Computed values

When wolframite-type MnWO₄ is calculated with r²SCAN, under hydrostatic pressure, the bulk modulus is 137 GPa. When MnWO4 (P2/c) is measured, the bulk modulus is 131 GPa (single crystal, high-pressure single-crystal diffraction of Macavei and Schulz).
When Cs2SnI6 in Fm-3m (on the r2SCAN+rVV10 structure) is calculated with G0W0 from HSE06, the calculated band gap is 1.77 eV.
When monoclinic Bi₂Mo₃O₁₂ in P2₁/c is calculated with HSE06, corrected for spin-orbit coupling, the calculated least direct gap is 3.75 eV. In the lab, it shows a band gap of 2.88 eV.
When monoclinic TiS₃ in P2₁/m is calculated with LAK, the energy of formation is -1.09 eV per atom.
When cubic Yb₂Ti₂O₇ in Fd3̄m is calculated with r²SCANh, the lattice constant a is 9.990 Å. In the lab, it shows a = 10.034 Å (293 K, diffraction).
We ran hybrid DFT (HSE06) on chalcopyrite ZnSiP₂ and found that its energy of formation is -0.39 eV per atom. Experiment gives it a formation enthalpy of -123.9 kJ/mol.
When orthorhombic CsLu₇Se₁₁ in Cmce is calculated with rev-vdW-DF2, the lattice constant a is 15.844 Å, the lattice constant b is 13.845 Å and the lattice constant c is 19.489 Å. Measurements on it find a = 15.849, b = 13.858, c = 19.509 Å (293 K, diffraction, on the paper's own axes).
We ran r²SCANh on CsCl-type TlBr and found that its bulk modulus is 24 GPa. When TlBr (Pm-3m) is measured, the bulk modulus is 22.4 GPa (adiabatic).
When K3Mo10O30 in C2/m is calculated with LAK, the energy of formation is -2.23 eV per atom.
When A15 Cr₃Si is calculated with vdW-DF2, the isotropic shear modulus is 132 GPa, the isotropic Young's modulus is 330 GPa, the isotropic Poisson's ratio is 0.249, the elastic constant C11 is 422 GPa, the elastic constant C12 is 117 GPa and the elastic constant C13 is 117 GPa. In the lab, it shows a shear modulus of 137 GPa, a Young's modulus of 342 GPa (single crystal, Voigt-Reuss mean of ultrasonic elastic constants), a Poisson's ratio of 0.286, a C11 of 416 GPa and a C12 of 98.7 GPa.
When scheelite LiYF₄ is calculated with rVV10, the calculated least direct gap is 7.69 eV. In experiments on it, the band gap is 10.48 eV.
We ran vdW-DF2 on Bi2Mo2O9 in P21/c and found that its lattice constant a is 12.205 Å, its lattice constant b is 11.139 Å, its lattice constant c is 17.330 Å and its cell angle β is 134.59 degrees.
When 1T-TiTe₂ in P3̄m1 is calculated with DFT (PBEsol), the volume is 25.4 Å³ per atom. Experiment gives TiTe2 (P-3m1) a volume of 26.76 Å³/atom (diffraction).
We ran revPBE+D3 on cubic CeSn₃ in Pm3̄m and found that its lattice constant a is 4.629 Å. As measured, it has a = 4.72 Å (cubic).
When T′-phase Nd₂CuO₄ is calculated with AM05 (remark: without LO-TO splitting), the top optical phonon is 507 cm⁻¹. Measurements on it find a highest zone-centre phonon of 511 cm⁻¹ (tetragonal T' structure, single crystal, infrared reflectivity).
When strontianite (SrCO3) in Pnma is calculated with r²SCAN+rVV10, the bulk modulus is 69 GPa. In the lab, it shows a bulk modulus of 59 GPa (strontianite (aragonite type), single crystal, 298 K, adiabatic, aggregate from single-crystal stiffnesses, Brillouin spectroscopy).